DFT results

When lanthanum bismuth selenide (La3Bi2Se) (Immm) is calculated with DFT (r2SCAN) (remark: without LO-TO splitting), the highest phonon wavenumber at q = 0 (without LO–TO splitting) is 138 1/cm.
When silver magnesium aluminum telluride (AgMg2AlTe4) (I-42m) (at 1.5 GPa) is calculated with PET-MAD-S 1.6+D3(BJ) (machine-learned potential) (remark: without LO-TO splitting), the highest phonon wavenumber at q = 0 (without LO–TO splitting) is 320 1/cm.
When MgAu2SiSe4 (I-42m) is calculated with DFT (r2SCAN) (remark: without LO-TO splitting), the highest phonon wavenumber at q = 0 (without LO–TO splitting) is 391 1/cm.
When reidite (ZrSiO4) is calculated with DFT-PBEsol (remark: without LO-TO splitting), the highest phonon wavenumber at q = 0 (without LO–TO splitting) is 875 1/cm. Experimentally, it has a highest zone-centre phonon of 887 cm⁻¹ (298 K, Raman).
We ran DFT-PBEsol on tantalum molybdenum nitride (Ta3MoN4) (P-6m2) (remark: without LO-TO splitting) and found that its highest phonon wavenumber at q = 0 (without LO–TO splitting) is 626 1/cm.
When intermetallic Mg2ScPd2 (C2/m) is calculated with DFT (r2SCAN) (remark: without LO-TO splitting), the highest phonon wavenumber at q = 0 (without LO–TO splitting) is 280 1/cm.
We ran DFT (r2SCAN) on Al3PSb2 (P3m1) (+1.6% uniaxial strain along [0001]) (remark: without LO-TO splitting) and found that its highest phonon wavenumber at q = 0 (without LO–TO splitting) is 428 1/cm.
We ran DFT (r2SCAN) on intermetallic CoNi2Zn3 (P4/mmm) (remark: without LO-TO splitting) and found that its highest phonon wavenumber at q = 0 (without LO–TO splitting) is 263 1/cm.
When CoNiAg4 (P4/mmm) is calculated with MACE-MPA-0 (machine-learned potential) (remark: without LO-TO splitting), the highest phonon wavenumber at q = 0 (without LO–TO splitting) is 182 1/cm.
We ran DFT-PBEsol on CsRbBr2F2 (I4mm) (at 1 GPa) (remark: without LO-TO splitting) and found that its highest phonon wavenumber at q = 0 (without LO–TO splitting) is 299 1/cm.
We ran DFT-PBEsol on intermetallic W5MoAl2 (P-4m2) (remark: without LO-TO splitting) and found that its highest phonon wavenumber at q = 0 (without LO–TO splitting) is 356 1/cm.
We ran DFT (r2SCAN) on barium scandium oxide (Ba2Sc2O5) (P4/mmm) (remark: without LO-TO splitting) and found that its highest phonon wavenumber at q = 0 (without LO–TO splitting) is 740 1/cm.